When Cd4BiTeSBr (I-4m2, #119) is calculated with rVV10, the volume is 27.3 Å³/atom.

We ran HSEsol on Y2AlN (C2/m, #12) and found that its volume is 19.6 Å³/atom.

We ran DFT-PBEsol on Cu5InP (P4/mmm, #123) and found that its volume is 13.4 Å³/atom.

We ran DFT-r2SCAN on YAgZnAl2 (I4mm, #107) and found that its volume is 19.1 Å³/atom.

We ran DFT (LDA) on ordered GeS0.5Se0.5Te (Imm2, #44) and found that its volume is 23.2 Å³/atom.

We ran HSE06+D3 on Zr3S2Se4 (R3, #146) and found that its volume is 25.1 Å³/atom.

When SrZnCl4 (I41/a, #88) is calculated with r2SCAN+D3(BJ)-ATM, the volume is 25.0 Å³/atom.

When Sc2HfAlC (P4/mmm, #123) is calculated with MS1, the volume is 18.1 Å³/atom.

When Ge3N2O3 (Cmcm, #63) is calculated with Hartree-Fock+SOC (remark: doubtful: it relaxed to a cell whose proportions differ from the given one's by over 8%), the volume is 10.6 Å³/atom.

We ran DFT-r2SCAN on La2RuPd (Amm2) and found that its volume is 24.4 Å³/atom.

We ran DFT-HSE06 on Ti2RuCu (P4/mmm, #123) and found that its volume is 14.3 Å³/atom.

We ran DFT-r2SCAN on Ta2P2TeSe (C2) and found that its volume is 18.8 Å³/atom.

We ran DFT-PBEsol on Ta3AlC2 MAX phase (under uniaxial strain of +0.5% in the [1-100] direction) and found that its volume is 13.1 Å³/atom. When unstrained Ta3AlC2 (P63/mmc) is measured, the volume is 13.32 Å³/atom (293 K, diffraction).

We ran rVV10 on ZrAuCl6 (P-1, #2) (biaxially strained by -1% in the (010) plane) and found that its volume is 25.1 Å³/atom.

When Na2CsNbO4 (I-42m, #121) (biaxially strained by -2% in the (001) plane) is calculated with r2SCAN+D3(BJ), the volume is 17.2 Å³/atom.

We ran rVV10 on MoSTe (Cm, #8) and found that its volume is 22.8 Å³/atom.